Simulation summary

| compound | space group | case | functional | remark | result | lab value |
|---|---|---|---|---|---|---|
| Y2AsSb | P3m1 | - | MACE-MPA-0 (machine-learned potential) | - | K0 65 GPa | - |
| SnZr5N8 | F-43m | - | MVS | - | conduction-band effective mass 0.38 m_0 | - |
| GaNi5P | P4/mmm | on the lattice of Pd5GaP | DFT-PBEsol | - | K0 38 GPa | - |
| Zn2AgMgS4 | Ama2 | - | DFT-r2SCAN | - | crystallographic density Dx 3.843 g/cm^3; avg. NN distance rNN 2.351 Å; lattice parameter along the a axis 7.727 Å; unit-cell edge length b 7.886 Å; unit cell dimension c 11.10 Å; ⟨d⟩ from the S site to its 4 NNs 2.396 Å | - |
| BiNiZr | Cmcm | - | rev-vdW-DF2 | - | heat of formation -0.41 eV/atom | - |
| alpha-strontium metasilicate | - | - | DFT-r2SCAN | doubtful | mh* (harmonic average over directions) 4.255 m_0 | - |
| Hf2Ca3Se7 | I4/mmm | - | SCAN | doubtful: it includes the strain energy of another functional's geometry | heat of formation -1.56 eV/atom | - |
| Hf6GeAs2 | P3 | - | DFT-r2SCAN | - | crystallographic density Dx 12.51 g/cm^3; avg. NN distance rNN 2.748 Å; lattice parameter along the a axis 7.223 Å; unit cell dimension c 7.598 Å | - |
| Sc5HfN5 | C2/m | at 6 GPa | WC | - | calculated band gap 0.00 eV | - |
| GaAl6ScN8 | P3m1 | +1.2% uniaxial strain along [0001] | DFT-PBEsol | - | volume per atom 11.1 Å3/atom | - |
| Ac2CdO4 | I4/mmm | on the lattice of MgAc2O4 | SevenNet-0 (machine-learned potential) | - | elastic stiffness coefficient c44 32.88 GPa; isotropic Poisson ratio (VRH) 0.367; aggregate compressional wave velocity VP 4.899 km s⁻¹; vt (polycrystal) 2.245 km s⁻¹; Debye temperature (elastic) 305.4 K | - |
| Al3Zn3Hf2 | Pmmm | - | DFT-HSE06 | doubtful: it includes the strain energy of another functional's geometry | heat of formation -0.39 eV/atom | Al3Zn3Hf2 (alloy, Pm-3m): formation enthalpy -360.8 kJ/mol (300 K, direct drop calorimetry) |